Fe1 Mo1 O4 [P-42<sub>1</sub>m] was studied in r2SCAN+U, where its total magnetic moment per atom equals 0.00 Bohr magnetons per atom.
Within DFT (PBE), In2 Mg2 Pt1 [Pn-3m] is found to have a ΔE<sub>f</sub> of -0.27 eV per atom.
Mn1 N2 Zn1 [I-42d] was studied in r2SCAN meta-GGA, where its V/N equals 11.2 Å^3/atom.
Cs1 In1 Se6 Sn2 [P1] was studied in HSEsol, where its V/N equals 31.8 Å^3/atom.
Li1 Lu1 O2 [P3m1] was studied in DD-r2SCANH with spin-orbit coupling, where its DD-r²SCANH direct–fundamental gap difference E<sub>g</sub>,dir − E<sub>g</sub> equals 0.00 eV.
Ge2 Sb1 Te2 [R-3m] was studied in HSE06 hybrid DFT, where its calculated E<sub>g</sub> equals 0.00 eV.
Bi1 Sb1 [Pnma] was studied in r2SCAN+D4, where its V/N equals 33.1 Å^3/atom.
Te1 V3 [Pm-3n] was studied in DFT (PBEsol), where its density ρ equals 8.17 g cm⁻³ and its DOS at E<sub>F</sub> equals 0.64 per eV per atom.
Li2SiO3 [Cmc21] was studied in r2SCAN meta-GGA, where its modulus of rigidity equals 55 GPa and its Young's modulus (Y) equals 135 GPa.
Within r2SCAN meta-GGA, Ge1 Lu1 Ti1 [I4/mmm] is found to have a calculated E<sub>g</sub> of 0.00 eV.
Within r2SCAN+rVV10, Br3 Ge1 Rb1 [R3m] is found to have a calculated E<sub>g</sub> of 0.94 eV. In experiments on Br3 Ge1 Rb1 (perovskite), the band gap is 2.74 eV.
VMoN2 [P-6m2] was studied in DFT (PBE), where its ΔE<sub>f</sub> equals -0.75 eV per atom.
Within r2SCAN meta-GGA, K2 Mg1 O6 Pu1 [Fm-3m] is found to have a total magnetic moment per atom of 0.00 Bohr magnetons per atom.
As1 Cu1 Li5 Sb1 [Pmma] was studied in r2SCAN meta-GGA, where its V/N equals 17.1 Å^3/atom.
Within HSE06 hybrid DFT, Cs1 I1 [P6<sub>3</sub>/mmc] is found to have a calculated E<sub>g</sub> of 4.82 eV. Measurements on Cs1 I1 (CsCl type, Pm-3m) find a band gap of 6.1 eV (mostly low-temperature values).
Cl3 Mn1 Tl1 [Pnma] was studied in r2SCAN+U+rVV10, where its bulk elastic modulus equals 41 GPa.
Within r2SCAN+rVV10, O5 Sc2 Ti1 [Cc] is found to have a ΔE<sub>f</sub> of -3.69 eV per atom.
spinel Mn<sub>2</sub>CrO<sub>4</sub> [Fd-3m] was studied in r2SCAN meta-GGA, where its max. atomic moment equals 4.04 μB, its J<sub>s</sub> equals 0.00 T and its E(lowest non-FM order) − E(FM) equals -34 meV per magnetic atom. As measured, Mn2CrO4 (spinel) has a saturation moment per atom of 0.154 μB.
Within r2SCAN+rVV10, PtGeTe [Pmn21] is found to have a V/N of 21.4 Å^3/atom.
ilmenite-type ZnTiO3 [R-3] was studied in r2SCAN meta-GGA, where its density ρ equals 5.20 g cm⁻³, its E<sub>hull</sub> (compound itself excluded from the hull) equals 9 meV/atom and its cohesive energy (E<sub>coh</sub>) equals 5.59 eV per atom. Experimentally, it has a density of 5.16 g/cm³.
Bi1 Hg1 O3 [R3] was studied in r2SCAN+D4, where its calculated E<sub>g</sub> equals 1.03 eV.
Nb3 O9 Pb2 [P4/mmm] was studied in r2SCAN meta-GGA, where its total magnetic moment per atom equals 0.00 Bohr magnetons per atom.
dolomite-type MgCd(CO3)2 [R-3] was studied in r2SCAN meta-GGA, where its V/N equals 10.3 Å^3/atom. Experiment gives it a volume of 10.30 Å³/atom (diffraction).
Cs2 H6 Pb1 Ru1 [Fm-3m] was studied in r2SCAN meta-GGA, where its density ρ equals 6.18 g cm⁻³ and its cohesive energy (E<sub>coh</sub>) equals 2.44 eV per atom.
Within r2SCAN meta-GGA, Br6 Cu1 Rb2 [C2/c] is found to have a density ρ of 3.47 g cm⁻³, an E<sub>hull</sub> (compound itself excluded from the hull) of 58 meV/atom and a cohesive energy (E<sub>coh</sub>) of 2.50 eV per atom.
Within r2SCANh, Ca1 Li1 P7 [Pna2<sub>1</sub>] is found to have a calculated E<sub>g</sub> of 2.48 eV.
Within DFT (PBE), Pd3Ga [Pm-3m] is found to have a V/N of 15.1 Å^3/atom.
B2 Fe1 Mo1 Tc1 [Cmmm] (double counting: fixed, kelvin: 600) was studied in PBEsol+DMFT at 600 K with a fixed double counting, where its spectral weight on magnetic ions normalised to the total at the poorer edge of the DMFT energy gap, assigned 0 if there is no gap or a broad band sets it equals 0.0 %.
FeRhIr [P4mm] was studied in r2SCAN meta-GGA, where its total magnetic moment per atom equals 0.00 Bohr magnetons per atom.
Ba1 Bi1 S2 Te1 [P2<sub>1</sub>/m] was studied in r2SCAN+rVV10, where its calculated E<sub>g</sub> equals 0.00 eV.
Fe4 La1 P12 [Im-3] was studied in r2SCAN meta-GGA, where its modulus of rigidity equals 130.2 GPa and its Young's modulus (Y) equals 309 GPa.
Within r2SCAN+rVV10, half-Heusler LuNiSb [F-43m] is found to have a V/N of 19.8 Å^3/atom. In the lab, LuNiSb (F-43m) shows a volume of 20.04 Å³/atom (diffraction).